* Ba2ZrTiO6 (space group Fm-3m): DFT (r2SCAN) calculated band-gap energy 2.81 eV; vs experiment: Ba2ZrTiO6 (alloy, Pm-3m): band gap 3.3 eV (diffuse reflectance)
* PdTl2F6 (space group Fm-3m), -2.25% uniaxial strain along [110], other dimensions held: mBJ calculated band-gap energy 2.31 eV
* Cd₂MgTe₃ (space group P3m1, no. 156): DFT (PBEsol) calculated band-gap energy 1.00 eV
* MoHf₂ (space group I4/mmm, no. 139), fixed Nb₂Mo cell: optB88-vdW calculated band-gap energy 0.00 eV
* Cd2GeTe4 (space group I-4): hybrid DFT (HSE06) calculated band-gap energy 1.32 eV
* Zn₂La₂PSbO₂ (space group P4mm, no. 99), uniaxially strained by +3% along [100]: sX-LDA calculated band-gap energy 0.39 eV
* SnMo₂S₆ (space group P3̄m1, no. 164): M06-SX calculated band-gap energy 0.00 eV
* Lu3YO (space group Pm-3m), at 0.5 GPa: HSE12s calculated band-gap energy 0.00 eV
* Zn₃HgSeTe₃ (space group R3m, no. 160): GW (G0W0 from r2SCAN) calculated band-gap energy 0.73 eV
* Cd₃BeSe₂Te₂ (space group Fmm2, no. 42): DD-r2SCANH calculated band-gap energy 2.05 eV
* MgS (space group P42/mnm): DD-RSH-CAM calculated band-gap energy 5.43 eV
* gamma-gallium monoselenide (space group R3m, no. 160), applied [112̄0]–[11̄00] shear of +4.5%: GW (G0W0 from r2SCAN) calculated band-gap energy 2.07 eV; vs experiment: unstrained GaSe (R3m): band gap 2.1 eV (Photoluminescence)
* Zn₂Au₂Ba (space group I4/mmm, no. 139): HSE12s calculated band-gap energy 0.00 eV
* rutile osmium(IV) oxide: DFT-LDA calculated band-gap energy 0.00 eV
* Al₂CO (aluminium monoxycarbide) (space group R3̄m, no. 166), +2% isotropic strain within the (112̄0) plane: hybrid DFT (HSE06) calculated band-gap energy 1.47 eV
* GaAu₂Pd (space group Fmmm, no. 69): HISS calculated band-gap energy 0.00 eV
* In₂K₃Br₅ (space group I4/mmm, no. 139), applied [110]–[001] shear of +3.38%: hybrid DFT (HSE06) calculated band-gap energy 2.52 eV
* PbMg₂GePAs₃ (space group P1, no. 1): hybrid DFT (HSE06) calculated band-gap energy 1.13 eV
* MgTe (space group R3m), at 2 GPa: DFT-LDA calculated band-gap energy 2.63 eV; vs experiment: MgTe (phase not stated) at ambient pressure: band gap 3.5 eV (approximate)
* Ti3Mo2Al (space group P4/mmm): DFT (r2SCAN) calculated band-gap energy 0.00 eV
* Ti₂LaKO₆ (space group C2/m, no. 12), [010] axis strained by +2%, remaining dimensions unchanged: hybrid DFT (HSE06) calculated band-gap energy 5.15 eV
* Ni3In (space group Pm-3m), +1.2% uniaxial strain along [001]: hybrid DFT (HSE06) calculated band-gap energy 0.00 eV; vs experiment: unstrained Ni3In (P63/mmc): band gap 0 eV (a metal, no gap)
* RbGe (rubidium monogermanide) (space group P6̄2m, no. 189): evGW0@PBEsol calculated band-gap energy 2.31 eV
* PdCuO2 (space group C2/m): hybrid DFT (HSE06) calculated band-gap energy 1.01 eV